DFT results

| crystal | space group | theory | volume [Å³ per atom] | experimental value |
|---|---|---|---|---|
| BaLaCu₄ | P6/mmm, no. 191 | r²SCAN | 22.6 | - |
| Cs₅GdO₄ | Cmc2₁, no. 36 | r²SCAN | 29.5 | - |
| AcPaO4 | I41/a | r²SCAN | 15.0 | - |
| CsAgCrO5 | P21/m | r2SCAN+U | 18.5 | - |
| Cs₄NaGdO₄ | P2₁2₁2, no. 18 | r²SCAN | 25.2 | - |
| ThSe | Pm-3m | r²SCAN | 24.6 | ThSe (Fm-3m): volume 25.35 Å³/atom (diffraction) |
| PrRh₆Ge₄ | P-6m2, no. 187 | r²SCAN | 15.7 | - |
| Cs₂Ta₃SnSb₄ | R-3m, no. 166 | r2SCAN+rVV10 | 30.4 | - |
| NdPt2Sn | P63/mmc | DFT-LDA | 20.2 | - |
| NaTaO₂ | P6₃/mmc, no. 194 | r2SCAN+rVV10 | 10.7 | - |
| Y₂IrAu₂ | I4/mmm, no. 139 | r2SCAN+rVV10 | 20.2 | - |
| BaPtZn | P4/nmm | r2SCAN+rVV10 | 24.6 | - |
| Ba₂Pt₂Cu | Cmce, no. 64 | r²SCAN | 24.9 | - |
| YCuTe2 | P3m1 | r²SCAN | 28.2 | - |
| CaTc₃Co₃P₄ | P-6m2, no. 187 | r²SCAN | 13.0 | - |
| Ir4In3GaB2 | C2 | r²SCAN | 15.4 | - |